1. Al$_{5}$Ni$_{2}$ (space group P6$_{3}$/mmc, No. 194), Pt incorporated on the Ni sublattice ($\mathrm{Pt_{Ni}}$) (9-fold site), 1 in every 8 substituted: DFT-LDA N(E) within ~0.4 eV of E$_{F}$ 0.334 states/eV per atom
2. TlCsClI (space group P4mm, No. 99), (110) face, t$_{film}$ = 7.0 Å: GGA-PBE IP 5.0 eV
3. diamond-cubic Ge (space group Fd-3m), (111) surface, 10.0 Å film, hydrogen-capped: r²SCAN electron affinity χ 4.1 eV
4. Al$_{12}$Nb (space group Im$\bar{3}$, No. 204): GGA-PBEsol unit-cell edge length a 7.618 angstrom, crystal density 3.130 g/cc, mean NN distance 2.756 angstrom, shortest nearest-neighbor distance 2.756 angstrom
5. Mg2CdO3 (space group P-3m1), P substituting for O (next to 3 Cd and 3 Mg), 1 in 12: GGA-PBE unit-cell edge length a 3.160 angstrom, c lattice constant 8.093 angstrom, ⟨d⟩ from the doped site to its 6 NNs 2.456 angstrom, change in average atomic volume 6.697 %
6. InSe (space group Pnnm), (010) surface, 11.1 Å film: GGA-PBE calculated bandgap 0.0 eV [experiment: bulk InSe (layered bulk crystal, polytype not specified, R3m): band gap 1.35 eV (optical transmission)]
7. AlGa$_{5}$N$_{3}$P$_{3}$ (space group P3m1, No. 156), O incorporated on the N sublattice ($\mathrm{O_{N}}$) (next to 3 Al and 1 Ga), 1 in every 9 substituted: PBE+D4 calculated occupied-unoccupied gap 0.000 eV
8. Fe$_{2}$B (space group I4/mcm, No. 140), Mn incorporated on the Fe sublattice ($\mathrm{Mn_{Fe}}$), doped with 6.25% manganese: GGA-PBEsol unit-cell edge length a 4.986 angstrom, c lattice constant 4.142 angstrom, ⟨d⟩ from the doped site to its 15 NNs 2.447 angstrom, change in average atomic volume -0.336 %